Ba2LaNbO6 [R-3, #148] by MACE-MPA-0 (machine-learned potential) → volume 17 Å³ per atom [experiment: Ba2LaNbO6 (C2/m): volume = 15.61 Å³/atom (300 K, diffraction)]
B2AsSb [P-4m2] by MS2 → volume 16 Å³ per atom
Mo2Ru3Ni [P-6m2, #187] by HSE06 → volume 14 Å³ per atom
TeSe2 [C2], -1.6% uniaxial strain along [010] by optB86b-vdW (remark: doubtful: it relaxed to a cell whose proportions differ from the given one's by over 8%) → volume 27 Å³ per atom
B2 SrTe by PBEsol → volume 33 Å³ per atom
rock-salt ZrC [Fm-3m, #225], +3% biaxial strain in the (110) plane by HSE06 → volume 14 Å³ per atom [experiment: unstrained ZrC (Fm-3m): volume = 12.98 Å³/atom (298 K, diffraction)]
CsCl-type PdLi [Pm-3m] by LAK → volume 14 Å³ per atom [experiment: volume = 13.31 Å³/atom (diffraction)]
Cu2ZnGeTe4 [I-4], -0.5% biaxial strain in the (110) plane by HISS → volume 27 Å³ per atom
CuHg2GaTe2S2 [C2, #5] by r2SCAN → volume 26 Å³ per atom
ordered Cs1.5Rb0.5PdTe2 [C2, #5], at 4 GPa by r2SCAN → volume 33 Å³ per atom
BaSr2Zn3O6 [C2, #5] by PET-OMAD-S (machine-learned potential) → volume 16 Å³ per atom
Al4SeS5 [Cm] by r2SCAN+D3(BJ) → volume 20 Å³ per atom